Simulation summary

Q: What does AM05 give for ZnCd3S2Se2 [R3m] (remark: doubtful: it includes the strain energy of another functional's geometry)?
A: The formation energy per atom is -0.43 eV per atom.

Q: What does PET-OMat-S (machine-learned potential) give for ScZrRuPt [F-43m] (+2% biaxial strain in the (001) plane)?
A: The atomic volume is 17.9 A^3/atom.

Task: estimate the DFT-LDA result for Ga2SiSe [No. 122].
Answer: atomic volume 22.4 A^3/atom

Q: What does DFT (PBEsol) give for ZnZrF6 [R-3] (-1.6% uniaxial strain along [0001])?
A: The static dielectric constant is 7.2.

Q: What does DFT-LDA give for wurtzite CdTe [P63mc] (+0.75% biaxial strain in the (11-20) plane)?
A: The calculated band gap is 0.37 eV.
As measured, CdTe (wurtzite, P63mc) has a band gap of 1.53 eV (nanostructure, micro-photoluminescence).

Q: What does HSE06 hybrid DFT give for LiYAg2P2 [No. 164]?
A: The calculated smallest valence-to-conduction band gap at the same k-point is 1.452 eV.

Task: estimate the r2SCAN+D3(BJ) result for TePI [No. 156].
Answer: atomic volume 29.7 A^3/atom

Q: What does M05-2X give for Mg3Te2S [No. 9] ((001) in-plane biaxial strain of -0.75%)?
A: The calculated smallest valence-to-conduction band gap at the same k-point is 5.272 eV.